Computed values

PtIn15Se16S8 (Cm, monoclinic) by r²SCAN+rVV10 -> bulk modulus B 18 GPa
molybdenum antimonide (Mo3Sb7) (Im-3m, cubic), treated as non-magnetic by r²SCAN+rVV10 -> ΔHf -0.02 eV per atom
Ca7Cu16CrS16 (C2/m), (100) surface by DFT-r2SCAN -> surface energy γ 0.74 J m⁻²
barium copper vanadium sulfide (Ba2Cu3VS6) (C2/c, monoclinic) by HSEsol -> ΔHf -1.24 eV per atom
β-V2O5 (P21/m), Mn on V's site by the study of a defect (r²SCAN+rVV10, against HSE06's band edges) -> defect formation energy at mid-gap under the most favorable growth conditions 1.64 eV
U2ScNi9 intermetallic (R3m, rhombohedral) by DFT-r2SCAN -> ΔHf -0.27 eV per atom
W2NCl9 (P21/c) by r²SCAN+rVV10 -> average volume per atom 24.6 Å^3/atom
lanthanum copper chromium oxide (La8Cu7CrO24) (Pm-3m, cubic) by r²SCAN+U (remark: the magnetic order is undecided) -> magnetization M 0.08 μB/atom
La2SbN (P4/nmm, tetragonal) by DFT-r2SCAN -> ΔHf -1.59 eV per atom
Li2B2Se5 (112) surface (Cmcm, orthorhombic) by r²SCAN+rVV10 -> surface energy γ 0.25 J m⁻²
cubic HgTe (F-43m, cubic) by DFT-PBEsol -> computed band gap 0.00 eV [observed: band gap = 0.0 eV (300 K)]
ordered Hf0.5Zr0.5O2 (103) surface (P-4m2, tetragonal) by DFT-r2SCAN -> surface energy γ 1.44 J m⁻²
ordered Mg0.8Zn0.2O (I4/m, tetragonal) by DFT-r2SCAN -> self-trapped hole (STH) binding energy 0.484 eV, STH level depth 1.21 eV
magnesium vanadium oxide (MgV3O7) (Pnma, orthorhombic), (100) facet by r²SCAN+U -> ΔE_H* (anion site) 0.02 eV
FeCo6 (C2/m), dilute Nb solute by DFT-r2SCAN -> ΔH_sol(Nb) 0.63 eV, Nb solution enthalpy at saturation 0.88 eV, Nb solute misfit volume ΔV 6.6 Å^3
indium tantalum selenide (InTa2Se4) (P6_3/mmc, hexagonal) by r²SCAN+rVV10 -> bulk modulus B 54 GPa
6H-perovskite Ba3NiRu2O9 (10-10) surface by DFT-r2SCAN -> surface energy γ 0.93 J m⁻²
Ga2GeSe (I-42d, tetragonal), start: r²SCAN by GW (G0W0@r²SCAN) -> computed band gap 1.24 eV
otavite (CdCO3) by DFT-r2SCAN -> volumetric mass density 4.98 g/cm^3, cohesive energy 4.95 eV per atom [observed: density = 4.96 g/cm³]
gallium selenide (Ga2Se3) (C2/c, monoclinic) by DFT-r2SCAN -> average volume per atom 26.2 Å^3/atom [observed: Ga2Se3 (Cc): volume = 24.56 Å³/atom (diffraction)]
Ga4SnSb2Te (I-42m, tetragonal) by DFT-HSE06 -> computed min. direct gap 0.66 eV, volumetric mass density 5.41 g/cm^3, energy above the convex hull of competing phases 18 meV/atom
aluminum zirconium nitride (AlZr3N2) (P6_3/mmc, hexagonal), (10-10) facet by the study of adsorption in HSE06+D4 (starting from r²SCAN's structures) -> ΔE_ads(CO) at the HSE06-D4 level -1.94 eV
K3ReN3 (P21/c) by an optimally tuned hybrid (PBE-based) -> optimally tuned short-range exact-exchange fraction 24.9 %, second central moment of the Wannier function used in the tuning procedure 5.01 Å²
Cu2MgSiSe4 (Pmn2_1, orthorhombic), gap: HSE06, wavelength: 589, thickness: 500 by r²SCAN+rVV10 with independent particles and HSE06's gap, at 589 nm -> refractive index at 589 nm (for photon energies below the direct gap) 2.80, Δn at 589 nm (for hν < direct Eg) 0.078
barium tungsten oxide (BaW2O6) (C2/m, monoclinic) by DFT-r2SCAN -> bulk modulus B 104 GPa
erbium bismuth oxide (ErBi3O6) (R-3, rhombohedral) by DFT-HSE06 (remark: 4f levels left out) -> computed min. direct gap 3.61 eV
Hg2SiS4 (I-42m), (001) surface by r²SCAN+rVV10 -> surface energy γ 0.30 J m⁻²
Sb2TeSe2 (R3m, rhombohedral) by the study of doping limits (r²SCAN+rVV10, against HSE06's band edges) -> n-type pinning energy below the CBM 0.21 eV, p-type doping limit relative to the valence band maximum -0.25 eV
Sc3Cu2Ag intermetallic (P4/mmm, tetragonal), (001) facet by r²SCAN+rVV10 -> surface energy γ 1.55 J m⁻²
Cd4TeS3 (P-43m) by DD-r²SCANH with spin-orbit coupling -> Eg^dir − Eg (DD-r2SCANH) 0.00 eV
strontium niobium carbide (SrNb15C8) (Cm, monoclinic) by DFT-r2SCAN -> ΔHf -0.39 eV per atom
TiAl2 (Cmmm), (100) surface by DFT-r2SCAN -> vacuum work function 4.24 eV